{"compound": "PtAu", "space_group": "#123", "method": "EAM (force field)", "atomic volume [Å³ per atom]": 17}
{"compound": "PbBiInTe4", "space_group": "I-4m2", "method": "MACE-MPA-0 (machine-learned potential)", "atomic volume [Å³ per atom]": 36}
{"compound": "Mn2SeTe", "space_group": "#187", "method": "PET-OMat-S (machine-learned potential)", "atomic volume [Å³ per atom]": 21}
{"compound": "InSb", "space_group": "Pmmn", "system": "-0.5% biaxial strain in the (100) plane", "lab value": "unstrained InSb (F-43m): volume 33.85 Å³/atom (diffraction)", "method": "revPBE+D3(BJ)", "atomic volume [Å³ per atom]": 27}
{"compound": "SnGeS3Se", "space_group": "P1", "method": "SevenNet-l3i5 (machine-learned potential)", "atomic volume [Å³ per atom]": 29}
{"compound": "copper", "space_group": "#225", "lab value": "volume 11.81 Å³/atom (diffraction)", "method": "DFT (PBEsol)", "atomic volume [Å³ per atom]": 11}
{"compound": "TiReS2Te2", "space_group": "#156", "method": "r²SCAN+D3(BJ)", "atomic volume [Å³ per atom]": 22}
{"compound": "Pd4GeSi3", "space_group": "#146", "method": "DFT (PBE)", "atomic volume [Å³ per atom]": 15}